With DFT-LDA, we obtain for PbSi₇ (space group Cmm2) (remark: doubtful: it includes the strain energy of another functional's geometry) an enthalpy of formation of 0.2 eV atom⁻¹. Calculations on AuCuPtZn (space group Pmmm) with DFT-LDA yield a cell volume per atom of 14 Å³/atom. With SOGGA11, we obtain for InAl2N3 (space group P3m1) (at 4.5 GPa) a cell volume per atom of 12 Å³/atom. With HSE06 hybrid DFT, we obtain for Sr2SiO4 (space group Fddd) an electron effective mass m* of 0.43 m0. Calculations on Ge₄Si₇Sn (space group P3m1) with GFN1-xTB (tight binding) yield a lowest q = 0 optical phonon frequency ν_opt (minus sign if imaginary) of 30.97 cm⁻¹. Calculations on InSc₃Te₆Tl₂ (space group C2/m) with HSE06 hybrid DFT (remark: doubtful: it includes the strain energy of another functional's geometry) yield an enthalpy of formation of -1.1 eV atom⁻¹. With HSE06 hybrid DFT, we obtain for Ge₂LaPt₂Zr (space group P3̄m1) a bulk modulus K of 128 GPa. With DFT (PBEsol), we obtain for Mo3W (space group Fm-3m) a lowest q = 0 optical phonon frequency ν_opt (minus sign if imaginary) of 176.9 cm⁻¹. With DFT (PBEsol), we obtain for Ge₈Si₃Sn (space group P3m1) a C44 of 37.40 GPa, a Poisson's ratio (Hill) of 0.235, a theoretical Vickers hardness (Hv, empirical model) of 6.714 GPa, a longitudinal sound speed in the polycrystalline material of 5.212 km s⁻¹, a polycrystalline transverse sound velocity of 3.066 km s⁻¹ and a Debye temperature from elastic constants of 356.1 K. Calculations on NaTiPoTe (space group R-3m) with DFT (PBEsol) yield a crystal density of 6.311 g cm⁻³, a mean NN distance of 2.920 Å, an a of 3.988 Å, a cell length c of 46.71 Å and a ⟨dNN⟩ (Ti site, 6-fold coordination) of 2.841 Å. Calculations on IrNiSi₂ (space group Pmc2₁) with rev-vdW-DF2 yield a density of electronic states g(E) within roughly 0.2 eV on either side of the Fermi level of 0.345 states/eV per atom. Calculations on lithium oxide (Li₂O) (space group P4₂/mnm) with MACE-MPA-0 (machine-learned potential) yield a cell volume per atom of 10 Å³/atom. In experiments on Li2O (Fm-3m), the volume is 8.26 Å³/atom (diffraction). Calculations on BGaP₂ (space group P3m1) with PET-OMAD-S (machine-learned potential) yield a cell volume per atom of 16 Å³/atom. With SCAN, we obtain for AsBaO₃ (space group Fm3̄m) (remark: doubtful: it includes the strain energy of another functional's geometry) an enthalpy of formation of -2.1 eV atom⁻¹. Calculations on Ba₂O₄V (space group I4/mmm) with HSE06 hybrid DFT yield a C44 of 37.40 GPa, a maximum atom-resolved spin moment of 0.843 μB, a Poisson's ratio (Hill) of 0.272, a longitudinal sound speed in the polycrystalline material of 5.256 km s⁻¹, a polycrystalline transverse sound velocity of 2.939 km s⁻¹ and a Debye temperature from elastic constants of 394.6 K. With r2SCAN meta-GGA, we obtain for AgCl₃Mg (space group P3̄1m) (+1.2% biaxial strain parallel to (112̄0)) an a of 6.669 Å, a cell length c of 6.177 Å, a crystal density of 3.364 g cm⁻³, a mean NN distance of 2.501 Å, a shortest Cl nearest-neighbour distance of 2.496 Å and a maximum first-shell Cl–neighbour separation r_max of 2.532 Å. Calculations on BaCaGe₂Zn₂ (space group P3̄m1) (in the unit cell of BaCaZn₂Sn₂) with DFT (PBEsol) (remark: doubtful: it relaxed to a cell whose proportions differ from the given one's by over 8%; without LO-TO splitting) yield a maximum zone-center phonon frequency (no LO-TO splitting) of 171 cm⁻¹. Calculations on Al₄Au₅Hf (space group P4/mmm) (in the unit cell of HfIr₅Al₄) with DFT-LDA yield a density of electronic states g(E) within roughly 0.2 eV on either side of the Fermi level of 0.351 states/eV per atom. With r2SCAN meta-GGA, we obtain for 3R graphite (carbon) (-3.6% equibiaxial strain in (0001), other strain components zero) a theoretical VBM–CBM gap of 0.0 eV. In experiments on unstrained C (diamond, Fd-3m), the band gap is 5.5 eV. With DFT-LDA, we obtain for S₂Se₄Zr₃ (space group P3m1) (remark: doubtful: the gap is so narrow that the bands may be inverted) an electron effective mass m* of 0.49 m0. With evGW0@r2SCAN, we obtain for InO₈ScW₂ (space group P3̄m1) a theoretical VBM–CBM gap of 7.1 eV. With DFT (PBEsol), we obtain for LaO₆Ra₂Sb (space group R3̄) ([112̄0] axis strained uniaxially by -0.75%) (remark: without LO-TO splitting) a maximum zone-center phonon frequency (no LO-TO splitting) of 705 cm⁻¹. With r2SCAN meta-GGA, we obtain for BiCdCl₆Cs (space group P312) a cell volume per atom of 36 Å³/atom. Calculations on B₄Ga₃P₇ (space group I4̄m2) (pressurized to 3 GPa) with HSE06 hybrid DFT yield a theoretical VBM–CBM gap of 1.0 eV. Calculations on Hf2AlN (space group Immm) with r2SCAN meta-GGA yield a density of electronic states g(E) within roughly 0.2 eV on either side of the Fermi level of 0.494 states/eV per atom and a ⟨vF⟩ of 4.516 10⁵ m/s. Calculations on GaInSSe (space group P6₃mc) ([11̄00]–[0001] shear strain: +2.25%) with vdW-DF yield an E_strain of 0.163 meV atom⁻¹ and a shear stress σs of 0.077 GPa. With vdW-DF2, we obtain for Ga3BNSb3 (space group Amm2) a lowest q = 0 optical phonon frequency ν_opt (minus sign if imaginary) of 53.20 cm⁻¹. With DFT (PBEsol), we obtain for Al₄InPtY (space group P4/mmm) a cell volume per atom of 19 Å³/atom. With GFN1-xTB (tight binding), we obtain for zinc-blende boron arsenide (+2% equibiaxial strain in (110), other strain components zero) a lowest q = 0 optical phonon frequency ν_opt (minus sign if imaginary) of 657.4 cm⁻¹. With optB88-vdW, we obtain for Ta2AuAl (space group Cmm2) (on the lattice of Ta2AuZn) a density of electronic states g(E) within roughly 0.2 eV on either side of the Fermi level of 0.539 states/eV per atom and a ⟨vF⟩ of 3.983 10⁵ m/s. With revTPSS, we obtain for RuSnZr (space group P6̄2m) (in the unit cell of ZrRuAl) a magnetic moment per atom of 0.1 Bohr magnetons per atom. With MACE-MPA-0 (machine-learned potential), we obtain for Cl₄KNaTl₂ (space group P2/m) a cell volume per atom of 32 Å³/atom.